DFT results

Compound  Symmetry  System  measured  Method  Remark  Result
VWGe4  No. 123  -  -  PET-OMat-S (machine-learned potential)  -  volume 15 Å³/atom
Ta4Ru  C2/m  -  -  DFT (r2SCAN)  -  lattice constant a 7.917 Å; lattice constant b 4.571 Å; lattice constant c 5.375 Å; density 16.17 g/cm³; mean distance to the nearest neighbour 2.762 Å; mean distance from Ta to its 8 nearest neighbours 2.809 Å
Ba2PdGe(11-20) slab  No. 160  film thickness 4.5 Å  -  DFT (r2SCAN)  -  density of states within about 0.2 eV of the Fermi level 1.246 states/eV per atom
CaLa4Y(101) slab  No. 123  film thickness 10.7 Å  -  HSEsol  -  computed band gap 0.0 eV
ScNiGa4  No. 11  In incorporated on the Ga sublattice (2-fold site), 1 in every 16 substituted  -  DFT (r2SCAN)  -  substitution energy 0.5 eV
Cu2NiO3  No. 59  -  -  DFT (r2SCAN)  not the ground state  density of states within about 0.4 eV of the Fermi level 0.365 states/eV per atom; spin polarisation near the Fermi level 9.47 %; largest spin moment on one atom 1.629 μB
SrCaCr2O8(100) slab  No. 119  film thickness 11.1 Å  -  HSEsol  -  computed band gap 3.9 eV
ScHf2Si2  No. 127  -  -  rVV10  -  density of states within about 0.4 eV of the Fermi level 0.802 states/eV per atom
YPd6Zn5  -  film with its surfaces parallel to the (010) planes, thickness ≈ 12 Å, indexed as {110} in the underlying tetragonal cell, Pt substituted for the outermost Pd  -  DFT-PBEsol  -  work function 4.8 eV
Cd3Hg3S4Se2  No. 156  P incorporated on the Se sublattice (next to 4 Cd), 1 in every 6 substituted  -  DFT (r2SCAN)  -  lattice constant a 4.218 Å; lattice constant c 20.83 Å; mean distance from the doped site to its 4 nearest neighbours 2.495 Å; change in volume per atom -0.740 %
Ga8Te3SeS4  No. 1  neutral interstitial Se, vs. pure elements, 32 atoms/cell  -  r2SCAN+D3(BJ)  doubtful: it includes the strain energy of another functional's geometry  formation energy 1.4 eV
Cr2B  No. 70  -  band gap 0 eV (a metal, no gap)  PBEsol+DMFT  -  computed band gap 0.0 eV